First-principles data

We ran GGA-PBEsol on a (110) film of In (about 13 Å thick) and found that its work function is 3.9 eV.
We ran DFT-LDA on aluminum substituting for nickel (site 5 of 7) in monoclinic MnFe2Pd2Ni7 in Pm (with 14.3% aluminum) and found that its density of states within about 0.4 eV of the Fermi level is 0.886 states/eV per atom, its spin polarisation near the Fermi level is -42.04 %, its net spin moment of the cell is 13.13 μB and its largest spin moment on one atom is 3.354 μB.
We ran GGA-PBE on a hexagonal titanium monoarsenide(11-20) slab in P6_3/mmc (thickness t = 3.6 Å) and found that its mean distance to the nearest neighbour is 2.508 Å, its distance between the film's outermost nuclei is 2.451 Å and its shortest distance between two atoms is 2.508 Å.
We ran DFT-LDA on a nanosheet of alpha-tin(II) oxide in P4/nmm (layer count 2) and found that its cleavage energy is 0.5 J/m2.
We ran r²SCAN on hexagonal Ca3VCAs2 in P-6m2 and found that its density of states within about 0.4 eV of the Fermi level is 0.510 states/eV per atom, its spin polarisation near the Fermi level is 30.01 % and its largest spin moment on one atom is 2.092 μB.
When rhombohedral CdSiH6 in R-3 is calculated with GGA-PBEsol, the density of states within about 0.4 eV of the Fermi level is 0.108 states/eV per atom.
We ran PET-OMat-S (machine-learned potential) on hexagonal Ag4CuAl5 in P-6m2 and found that its shear modulus (Hill average) is 34.43 GPa, its Young's modulus (Hill average) is 92.12 GPa, its elastic constant C11 is 133.1 GPa, its elastic constant C12 is 70.61 GPa, its elastic constant C13 is 69.76 GPa and its elastic constant C33 is 171.2 GPa.
We ran GGA-PBEsol on monoclinic oxovanadium(V) phosphate in C2/m and found that its lattice constant a is 8.893 Å, its lattice constant b is 6.203 Å, its lattice constant c is 6.202 Å, its density is 3.249 g/cm³, its mean distance to the nearest neighbour is 1.551 Å and its β of the conventional cell is 104.7 °.
When Pb4S3Te in C2/m is calculated with MACE-MPA-0 (machine-learned potential), the formation energy is -0.5 eV/atom.
We ran PBE+D3(BJ) on a nanosheet of monoclinic HfTiS2Se2 in P2/m (1-layer) and found that its work function is 5.5 eV.
We ran GGA-PBEsol on the (110) surface of RePtS2Te2 in Imm2 (5.1 Å film) and found that its mean distance to the nearest neighbour is 2.396 Å, its distance between the film's outermost nuclei is 3.218 Å and its shortest distance between two atoms is 2.258 Å.
When an orthorhombic calcium zirconium sulfide(010) slab in Pnma (thickness t = 5.5 Å) is calculated with DFT-LDA, the ionization energy is 6.3 eV.
Experimentally, GeSe (Pnma) has a smallest direct gap of 1.52 eV (nanostructure, 4 layers, diffuse reflectance). We ran GLLB-SC on a sheet of α-GeSe in Pnma (1 layer) and found that its computed smallest direct gap is 1.881 eV.
We ran GGA-PBEsol on Ca4I5Br3 in Cm and found that its mean electron effective mass is 0.63 m_e.
We ran GGA-PBEsol on an orthorhombic VNbO4(100) slab in Imm2 (thickness t = 5.9 Å) and found that its work function is 4.2 eV.
We ran LDA (VWN) on a nanosheet of rhombohedral BiSbSeTe2 in R3m (layer count 2) and found that its computed smallest direct gap is 0.448 eV.